H2ZnO2, nanosheet by PBE+D3 (remark: without LO-TO splitting) => maximum zone-center phonon frequency (no LO-TO splitting) 3693 cm⁻¹
1T-SnSe2, external pressure of 8 GPa by DFT-LDA (remark: without LO-TO splitting) => maximum zone-center phonon frequency (no LO-TO splitting) 245 cm⁻¹
ZrTi2VS8 in P2/m by SevenNet-0 (machine-learned potential) (remark: without LO-TO splitting) => maximum zone-center phonon frequency (no LO-TO splitting) 395 cm⁻¹
trigonal Ga2CO in P3m1, No. 156 by SevenNet-l3i5 (machine-learned potential) (remark: without LO-TO splitting) => maximum zone-center phonon frequency (no LO-TO splitting) 642 cm⁻¹
trigonal HfZr2O6 in P-3m1, No. 164, external pressure of 10 GPa by MACE-MPA-0 (machine-learned potential) (remark: without LO-TO splitting) => maximum zone-center phonon frequency (no LO-TO splitting) 658 cm⁻¹
lonsdaleite Si, (0001) biaxial strain, ε = +4.5% by EDIP (force field) (remark: without LO-TO splitting) => maximum zone-center phonon frequency (no LO-TO splitting) 624 cm⁻¹ [measured: unstrained Si (4-layer polytype, P63/mmc): highest zone-centre phonon 516 cm⁻¹ (powder, Raman at room temperature)]
B2NP in P3m1 by GFN1-xTB (tight binding) (remark: without LO-TO splitting) => maximum zone-center phonon frequency (no LO-TO splitting) 938 cm⁻¹
rhombohedral Sb2Se2Te in R-3m, No. 166, (0001) biaxial strain, ε = -1% by DFT-LDA (remark: without LO-TO splitting) => maximum zone-center phonon frequency (no LO-TO splitting) 195 cm⁻¹
VFe2Al in Fm-3m by r2SCAN meta-GGA (remark: without LO-TO splitting) => maximum zone-center phonon frequency (no LO-TO splitting) 394 cm⁻¹
RuIrGeSi in P4mm, +0.5% biaxial strain in the (001) plane by DFT (PBEsol) (remark: without LO-TO splitting) => maximum zone-center phonon frequency (no LO-TO splitting) 391 cm⁻¹
SrAl2TiO6 in R32 by rigid-ion Morse (force field) (remark: without LO-TO splitting) => maximum zone-center phonon frequency (no LO-TO splitting) 868 cm⁻¹
LaI2, nanosheet by MACE-MPA-0 (machine-learned potential) (remark: without LO-TO splitting) => maximum zone-center phonon frequency (no LO-TO splitting) 133 cm⁻¹
cubic perovskite PbCsBr3 by PET-OMAD-S (machine-learned potential) (remark: without LO-TO splitting) => maximum zone-center phonon frequency (no LO-TO splitting) 97 cm⁻¹
rhombohedral Sn2SSe in R-3m, No. 166, (11-20) biaxial strain, ε = -1% by DFT (PBEsol) (remark: without LO-TO splitting) => maximum zone-center phonon frequency (no LO-TO splitting) 186 cm⁻¹
trigonal ZrHfSSe3 in P3m1, No. 156, (0001) biaxial strain, ε = +1.5% by PBE+D3(BJ) (remark: without LO-TO splitting) => maximum zone-center phonon frequency (no LO-TO splitting) 303 cm⁻¹
monoclinic NbTaLu2O8 in P2, No. 3 by MACE-MPA-0 (machine-learned potential) (remark: without LO-TO splitting) => maximum zone-center phonon frequency (no LO-TO splitting) 777 cm⁻¹
tetragonal PtH4 in I41md, No. 109, (001) biaxial strain, ε = -1% by DFT (PBEsol) (remark: without LO-TO splitting) => maximum zone-center phonon frequency (no LO-TO splitting) 2291 cm⁻¹
tetragonal MoHfN2 in P4/nmm, No. 129 by MACE-MPA-0 (machine-learned potential) (remark: without LO-TO splitting) => maximum zone-center phonon frequency (no LO-TO splitting) 539 cm⁻¹
tetragonal Zn2MgO3 in I-4m2, No. 119, (100) biaxial strain, ε = +0.5% by DFT (PBEsol) (remark: without LO-TO splitting) => maximum zone-center phonon frequency (no LO-TO splitting) 576 cm⁻¹
orthorhombic TaYO4 in Cmmm, No. 65 by MACE-MPA-0 (machine-learned potential) (remark: without LO-TO splitting) => maximum zone-center phonon frequency (no LO-TO splitting) 771 cm⁻¹ [measured: TaYO4 (C2/c): highest zone-centre phonon 825 cm⁻¹ (powder, Raman at room temperature)]
tetragonal ZrHfSe4 in P-4m2, No. 115, external pressure of 1 GPa by PET-OMAD-S (machine-learned potential) (remark: without LO-TO splitting) => maximum zone-center phonon frequency (no LO-TO splitting) 238 cm⁻¹
tetragonal CrNbCSi in P4/mmm, No. 123 by MACE-MPA-0 (machine-learned potential) (remark: without LO-TO splitting) => maximum zone-center phonon frequency (no LO-TO splitting) 463 cm⁻¹
tetragonal AlCd7 in P4/mmm, No. 123 by PET-OMat-S (machine-learned potential) (remark: without LO-TO splitting) => maximum zone-center phonon frequency (no LO-TO splitting) 153 cm⁻¹
tetragonal PbLiP in P42/mmc, No. 131 by DFT (PBEsol) (remark: without LO-TO splitting) => maximum zone-center phonon frequency (no LO-TO splitting) 591 cm⁻¹